Computed values

DFT-PBEsol run on CrW2CN2 [Imm2, No. 44], on the lattice of CrNb2CN2 finished: mean nearest-neighbour (NN) spacing = 2.100 Å, average distance from the W site to its 6 nearest neighbors = 2.191 Å
MACE-MPA-0 (machine-learned potential) run on Li4Au2CdSn [R3m, No. 160] (remark: without LO-TO splitting) finished: maximum zone-center phonon frequency (no LO-TO splitting) = 339 cm-1
DFT-HSE06 run on lead monoselenide, 2D form finished: conduction band minimum below the vacuum level = 3.0 eV
DFT-PBEsol run on ZrW2MoN4 [P2/m, No. 10], +1.6% uniaxial strain along [100] finished: ΔE vs. the undeformed cell = 3.295 meV per atom, uniaxial tensile stress (negative in compression) = 6.547 GPa
DFT-r2SCAN run on Ag2Br3 [R-3c, No. 167] finished: unit-cell parameter a = 6.935 Å, c = 19.05 Å, theoretical density = 5.720 g/cm3, mean nearest-neighbour (NN) spacing = 2.773 Å
MS2 run on Fe3Co3Si2 [R3m], +1% biaxial strain in the (0001) plane finished: calculated bandgap energy = 0.0 eV
SevenNet-0 (machine-learned potential) run on NaLaTiNbO6 [F-43m, No. 216] (remark: without LO-TO splitting) finished: maximum zone-center phonon frequency (no LO-TO splitting) = 755 cm-1
HSE06@PBE run on WSSe [Cm, No. 8] finished: calculated smallest direct gap = 1.706 eV; vs lab value: WSSe (alloy, P63/mmc): optical gap = 1.77 eV (1 layer, micro-photoluminescence peak)
MACE-MPA-0 (machine-learned potential) run on Ir8GeSi7 [Cm, No. 8] finished: softest optical mode frequency at q = 0 (negative if unstable) = 33.05 cm-1
DFT-PBEsol run on InGaAlN3 [P3m1, No. 156] (remark: doubtful) finished: hole effective mass mh* harmonically averaged over directions = 0.387 m0
DFT-r2SCAN run on B4NP3 [Pmm2] finished: effective mass of electrons = 0.38 m0
DFT-PBEsol run on Sr2SnZrO6 [Pmm2], at 12 GPa finished: unit-cell parameter a = 4.014 Å, unit-cell parameter b = 7.987 Å, c = 4.027 Å, theoretical density = 6.188 g/cm3, mean nearest-neighbour (NN) spacing = 2.140 Å, minimum distance from Sn to its nearest neighbors = 1.976 Å